First-principles data

[DFT-HSE06] distrontium cuprate (Immm, No. 71): free path beyond which half of the heat is carried at 300 K by the Boltzmann equation in HSE06 = 27.6 nm, share of the heat-carrying phonons' scattering that is by four-phonon collisions at 300 K by the Boltzmann equation in HSE06 = 5.5 %
[DFT-r2SCAN] Nd2Ti2O7 (Fd-3m): volume = 13 Å³/atom; vs measured: Nd2Ti2O7 (P21): volume = 12.25 Å³/atom (diffraction)
[DFT-HSE06] La2 Se1 Sn1 (I41/amd, No. 141), temperature: 300, grain: 1 (remark: without scattering by electrons; metallic, and in good metals electrons carry most of the heat; the lattice part leaves out scattering by electrons, so may be too high): lattice thermal conductivity in its best direction at 300 K by the Boltzmann equation in HSE06 = 10.72 W/(m K), mean lattice thermal conductivity with one isotope of each element at 300 K by the Boltzmann equation in HSE06 = 10.09 W/(m K), lattice thermal conductivity along a at 300 K by the Boltzmann equation in HSE06 = 10.72 W/(m K), lattice thermal conductivity along b at 300 K by the Boltzmann equation in HSE06 = 10.72 W/(m K), lattice thermal conductivity along c at 300 K by the Boltzmann equation in HSE06 = 8.19 W/(m K)
[DFT-r2SCAN] defect chalcopyrite ZnGa2Te4 (I-4): electronic permittivity by r2SCAN = 8.93
[r²SCAN+rVV10] Cu1 Ga1 Mg1 Te3 (C2221, No. 20): energy of formation = -0.5 eV/atom
[DFT (LDA)] Au1 Nb2 Ta1 (Cmmm, No. 65): calculated band gap = 0.0 eV
[DFT-r2SCAN] U2Ni3Si6 (Cmmm): volume = 15 Å³/atom
[Boltzmann equation in r²SCAN+U] Cu1 Hg1 Mn2 O6 (P1, No. 1), temperature: 300 (remark: without scattering by spins): mean lattice thermal conductivity in r2SCAN+U at 300 K = 3.10 W/(m K), lattice thermal conductivity in its worst direction at 300 K by the Boltzmann equation in r2SCAN+U = 1.86 W/(m K), ratio of the best direction's lattice thermal conductivity to the worst's at 300 K by the Boltzmann equation in r2SCAN+U = 2.08
[r²SCAN+rVV10] Sc2TiN3 (I4/mmm): net moment = 0.0 μB/atom
[HSE06, on the structure from r²SCAN, of the electrons alone, at long wavelengths] Sr5Nb3O13 (P63/m): birefringence = 0.012, refractive index = 1.742
[DFT-r2SCAN] C2 V5 (C2/m, No. 12), (021) slab: surface energy = 3.0 J/m2
[DFT-r2SCAN] Mn3In2Cl8 (C2/m), (100) surface: surface energy = 0.0 J/m2
[DFT-HSE06] orthorhombic perovskite sodium tantalum oxide (Pnma, No. 62): calculated least direct gap = 4.21 eV; vs measured: optical gap = 4.0 eV (at room temperature, from the onset of optical absorption)
[DFT-r2SCAN] S4 Si1 Zn2 (I-4, No. 82), (110) slab: surface energy = 0.8 J/m2
[DFT-r2SCAN] rock-salt thorium monosulfide: shear modulus = 41 GPa, Young's modulus = 110 GPa
[the Boltzmann equation for a metal (r²SCAN, scaled by Ziman's formula, with PBEsol's spin-orbit correction)] Ir3 Pa1 (Pm-3m, No. 221): phonon-limited resistivity at 77 K by Ziman's formula in r2SCAN, with any correction for spin-orbit coupling = 1.26 μΩ cm